Simulation summary

Crystal & Space group & System & experiment & Functional & Remark & Result \\
\hline
ilmenite lithium metaniobate & - & - & - & DFT-r2SCAN & - & lowest optical phonon at the zone centre (negative if imaginary) 173.8 cm⁻¹ \\
Cd2HgMgSSe3 & Pm & - & - & HISS & - & volume 27.1 Å³/atom \\
InAl5 & Pmmm & - & - & PET-OMat-S (machine-learned potential) & doubtful: it relaxed to a cell whose proportions differ from the given one's by over 8%; without LO-TO splitting & highest zone-center phonon 305 cm-1 \\
MnFe2Pd3 & P4/mmm & using the MnFe2Co3 cell parameters & - & DFT (LDA) & - & magnetic moment 1.52 μB/atom \\
anatase (titanium(IV) oxide) & - & +1.6% equibiaxial strain in (001) & unstrained TiO2 (I41/amd): volume = 11.36 Å³/atom (diffraction) & DFT (LDA) & - & volume 11.1 Å³/atom \\
Ti3Os & Immm & - & - & DFT-PBEsol & - & bulk modulus 170 GPa \\
BaPb3Se4 & Cmmm & on the lattice of SrPb3Se4 & - & DD-RSH-CAM+SOC & - & calculated smallest direct gap 0.437 eV \\
Bi2Te3 & R-3c & - & Bi2Te3 (R-3m): smallest direct gap = 0.18 eV & HISS+SOC & doubtful & calculated smallest direct gap 0.445 eV \\
Sn2GeSi & Pmm2 & - & - & DFT-HSE06 & - & bulk modulus 59 GPa \\
FrPtClF5 & Cm & - & - & DFT-PBEsol & doubtful: the cell and its end members may not have kept one structure & energy of mixing from FrPtF6 and FrPtCl6 in the R-3m structure -4.861 meV/atom \\
TiHfTaGe6 & P2 & at a pressure of 1.5 GPa & - & r²SCAN+rVV10 & - & density of states within about 0.2 eV of the Fermi level 0.281 states/eV per atom \\
ordered Ga0.5Al0.5N & R-3m & - & - & DFT-HSE06 & - & calculated band gap 3.42 eV \\